Hg2 Mg2 S7 Zn3 (Cm) by r²SCAN → mean distance from the Hg site to its 4 nearest neighbours 2.560 Å
Mn1 Mo1 V1 W1 (P4₂/mmc), +1% [001] uniaxial strain by r²SCAN-L → computed band gap 0.0 eV
Se8 W1 Zr3 (R-3m) by DFT-LDA (remark: doubtful: it includes the strain energy of another functional's geometry) → energy of formation -1.0 eV/atom
Ag1 Ge1 Zr1 (I4/mmm) by GGA-PBEsol → volume 18 Å³/atom
CdZn3SiO6 (R3m) by TASK → computed band gap 1.4 eV
Cu1 Ga3 La1 (I4mm) by GGA-PBEsol → volume 19 Å³/atom; vs measured: volume = 19.17 Å³/atom (293 K, diffraction)
Hg1 Mg4 Se2 Te3 (R3m), +1.6% [11-20] uniaxial strain, lateral dimensions fixed by GW (G₀W₀@r²SCAN) → computed smallest direct gap 1.755 eV
Al1 Hf1 In1 Zr1 (P4mm) by HSE → density of states within about 0.2 eV of the Fermi level 0.538 states/eV per atom, mean Fermi velocity 5.021 10⁵ m/s
Cu3 Pt4 (R3) by DFT-LDA → density of states within about 0.2 eV of the Fermi level 0.814 states/eV per atom
Ta4CoCu3Al4 (Amm2), at 20 GPa by GGA-PBEsol → volume 13 Å³/atom
Al2 Li1 (Fm-3m) by GGA-PBEsol → volume 18 Å³/atom
Rh2 V1 (I4/mmm) by AM05 → energy of formation -0.3 eV/atom
C₂H₈MgN₂O₄S₂ (P2₁/c), under 4 GPa pressure by HSEsol → computed smallest direct gap 5.236 eV
C₆H₁₂Se₂ (P-1), under 0.5 GPa pressure by r²SCAN+D3(BJ)-ATM (remark: doubtful) → hole mass (harmonic mean over directions) 3.837 m_e
Ca1 Mg5 Se6 (C2/m) by GGA-PBEsol → lowest optical phonon at the zone centre (negative if imaginary) 93.33 cm⁻¹
Cu2 S2 Si1 Te2 Zn1 (C2) by r²SCAN → onset of strong absorption (10 per μm) 2.162 eV, reflectance at 589 nm 30.82 %, refractive index at 589 nm 3.441, extinction coefficient at 589 nm 0.419, refractive index at 193 nm 2.040, extinction coefficient at 193 nm 2.097
Ba1 Cu2 O4 (I4₁/a) by HSE → computed band gap 2.2 eV
Au2 Pt1 Sc3 (P4/mmm) by RPA@r²SCAN → energy of formation -0.9 eV/atom
Bi2Ge2O7 (Fd-3m), +2.4% uniaxial strain along [001] by GGA-PBEsol → energy relative to the unstrained cell 4.566 meV/atom, uniaxial stress, positive in tension 5.312 GPa
Cl1 Cu2 N1 (P-6m2) by DFT-LDA → density of states within about 0.4 eV of the Fermi level 0.872 states/eV per atom, largest spin moment on one atom 0.000 μB
As1 Bi1 S3 Sb2 Te3 (Pm) by DFT-LDA (remark: doubtful: it includes the strain energy of another functional's geometry) → energy of formation -0.1 eV/atom
stillwellite-type lead borophosphate, under 1.5 GPa pressure by GGA-PBEsol → volume 12 Å³/atom; vs measured: PbBPO5 (P3121) at ambient pressure: volume = 11.55 Å³/atom (diffraction)
Co1 Mn1 (P4/mmm) by HSE (remark: doubtful: the cells may be in different spin or electronic states, so their differences needn't come from the stated change) → density of states within about 0.4 eV of the Fermi level 0.320 states/eV per atom, shear modulus (Hill average) 63.44 GPa, Young's modulus (Hill average) 154.1 GPa
CdZr2Mo (P4/mmm) by r²SCAN → volume 20 Å³/atom
Cu6 Ga1 Sb1 (Pmm2), sheared by +2.25% between the [001] and [100] axes by r²SCAN → density of states within about 0.2 eV of the Fermi level 0.259 states/eV per atom, energy relative to the unstrained cell 0.988 meV/atom, shear stress 1.129 GPa
Ag6 Al1 Cd1 (P4/mmm) by r²SCAN+SOC → volume 17 Å³/atom
Ag5 Al1 Ni1 Ru1 (Pmm2) by GGA-PBEsol → computed band gap 0.0 eV
B1 Ni2 Pd1 (Cmcm), +0.5% biaxial strain parallel to (001) by SCAN → density of states within about 0.2 eV of the Fermi level 0.610 states/eV per atom
Pd1 V4 (Fmmm), under 12 GPa pressure by HISS → computed band gap 0.0 eV
Ca1 Ge1 N4 Si1 Zn1 (I-4), -1% biaxial strain parallel to (001) by GGA-PBEsol → energy relative to the unstrained cell 0.832 meV/atom, mean in-plane stress, positive in tension -1.101 GPa
C₁₈H₁₈Br₂N₂O₂ (P-1) by PET-MAD-S 1.6+D3(BJ) (machine-learned potential) (remark: without LO-TO splitting) → top optical phonon 3430 cm-1
Ta3Sn (Pm-3n), at 2 GPa by HSE → computed band gap 0.0 eV; vs measured: Ta3Sn (A15, Pm-3n) at ambient pressure: band gap = 0 eV (a metal, no gap)